When Li₃CoF₆ (space group R3̄) is calculated with revPBE, the largest atomic spin magnetic moment is 3.108 μ_B. We ran PBE+U on NaCdCoF₆ (space group P321) and found that its largest atomic spin magnetic moment is 3.270 μ_B. When AuFeZr₂F₁₁ (space group C2/m) is calculated with PBE+U, the largest atomic spin magnetic moment is 3.800 μ_B. We ran PBE0 on Ni3SeO6 (space group R3) (on the lattice of Ni3TeO6) and found that its largest atomic spin magnetic moment is 1.705 μ_B. When Pb₂CuTeO₆ (space group I4/m) ((001) biaxial strain, ε = +1%) is calculated with PBEsol, the largest atomic spin magnetic moment is 0.591 μ_B, the total energy per atom referenced to zero strain is 1.440 meV atom⁻¹ and the half-trace of the in-plane stress tensor (compression negative) is 1.760 GPa. When Na₁₁Ag₃Fe₂O₉ (space group P3) is calculated with PBE+U, the largest atomic spin magnetic moment is 4.170 μ_B. When PbMnI4 (space group R-3m) (+1% biaxial strain in the (0001) plane, other dimensions held) is calculated with PBE+D3(BJ), the largest atomic spin magnetic moment is 4.484 μ_B, the total energy per atom referenced to zero strain is 1.051 meV atom⁻¹ and the half-trace of the in-plane stress tensor (compression negative) is 0.452 GPa. We ran PBEsol+U on LiCrAsBr (space group P3m1) (same cell size and shape as LiCrAsI) and found that its largest atomic spin magnetic moment is 3.730 μ_B. When MnGa₄ (space group Im3̄m) is calculated with PBEsol, the largest atomic spin magnetic moment is 1.027 μ_B. In the lab, MnGa4 (Im-3m) shows an ordered moment of 0.8 μB (for Mn, at 1.5 K, by neutron powder diffraction, on a polycrystal). We ran PBE+U on Mg₁₇Gd₂Tc₄ (space group I4̄2m) and found that its largest atomic spin magnetic moment is 6.950 μ_B. When BaCaV₂O₇ (space group Immm) is calculated with r²SCAN, the largest atomic spin magnetic moment is 0.000 μ_B. We ran PBE on grattarolaite (Fe₃PO₇) (biaxially strained by +2.4% in the (0001) plane, cell otherwise fixed) (remark: not the ground state) and found that its largest atomic spin magnetic moment is 3.990 μ_B and its half-trace of the in-plane stress tensor (compression negative) is 5.966 GPa. As measured, Fe3PO7 (R3m) has an ordered moment of 4.14 μB (for Fe, at 4.5 K, by neutron diffraction, on a powder).